Computed values

Task: estimate the r2SCAN+rVV10 result for rubidium barium oxide (Rb2BaO2) in #164.
Answer: calculated E_g 1.58 eV

Task: estimate the DFT-HSE06 result for NaLuSiO4 in Pnma.
Answer: calculated E_g 6.08 eV

As measured, KSnAs (P63mc) has an optical gap of 0.65 eV (from a Tauc plot for an indirect gap, at an unstated temperature, by diffuse reflectance).
Q: What does r2SCAN+rVV10 give for potassium tin arsenide (KSnAs) in #164?
A: The calculated E_g is 0.55 eV.

Q: What does G0W0 with spin-orbit coupling give for K2TeOF4 in #63?
A: The calculated E_g is 8.21 eV.

Task: estimate the DFT-HSE06 result for Ca2HoTaO6 in P21/c (remark: 4f levels left out).
Answer: calculated E_g 5.72 eV

Q: What does DFT-r2SCAN give for yttrium gold aluminum oxide (Y2AuAlO5) in #187?
A: The calculated E_g is 3.15 eV.

Q: What does DFT-r2SCAN give for Y3NbO7 in Imma?
A: The calculated E_g is 3.18 eV.

Task: estimate the DD-RSH-CAM result for K2AlF5 (potassium pentafluoroaluminate) in #123.
Answer: calculated E_g 13.66 eV